Calculations on the (11-20) facet of Ti4C3N (R-3m, rhombohedral) (7.6 Å thin film) with PBEsol yield a work function of 3.91 eV. With PBE, we obtain for the (001) surface of FeAsS (P21/c) (10.7 Å film) (remark: doubtful) a work function of 4.83 eV. With PBE, we obtain for the (10-10) facet of NiFe intermetallic (R-3m, rhombohedral) (4.3 Å thin film) a work function of 4.23 eV. With PBE, we obtain for the (101) surface of beta-Sn (I41/amd) (17.0 Å film) a work function of 4.01 eV. Measurements on Sn (white tin, I41/amd) find a work function of 4.4 eV. Calculations on As replacing Te (6-fold site) in a sheet of Sc2Te3 (scandium telluride) (with 8.33% arsenic) with PBE yield a work function of 5.62 eV. Calculations on the (010) facet of Hf2CN (C2/m, monoclinic) (4.9 Å thin film) with PBE yield a work function of 3.52 eV. With PBE+D3(BJ), we obtain for a sheet of NbSnS2Se2 (P2/m) (2 layers) a work function of 5.51 eV. With PBEsol, we obtain for the (110) surface of B2 NiAl (Pm-3m) (8.1 Å film) a work function of 4.84 eV. Experimentally, it has a work function of 4.8 eV (single crystal, (110) face). With PBEsol, we obtain for the (100) facet of TiTaS2 (titanium tantalum sulfide) (Imm2, orthorhombic) (9.8 Å thin film) a work function of 3.89 eV. Calculations on the (100) facet of TiMoGe2Si2 (C2, monoclinic) (8.4 Å thin film) with vdW-DF-cx yield a work function of 4.34 eV. With PBEsol, we obtain for the (101) surface of Zr2Si (I4/mcm) (10.3 Å film) a work function of 3.40 eV. Calculations on a sheet of TaSn2S5Se with PBE yield a work function of 5.64 eV. Calculations on P substituting for Se (site 1 of 3) in a sheet of PdTa2S3Se3 (1 in 9) with r2SCAN yield a work function of 5.65 eV. Calculations on the (001) facet of CoCu5 intermetallic (P2/m, monoclinic) (12.4 Å thin film) with RPBE yield a work function of 4.68 eV. With PBEsol, we obtain for the (001) surface of pyrite-type PtP2 (Pa-3) (8.5 Å film) a work function of 5.28 eV. With WC, we obtain for the (100) facet of Si5C (Imm2, orthorhombic) (5.3 Å thin film) a work function of 5.01 eV.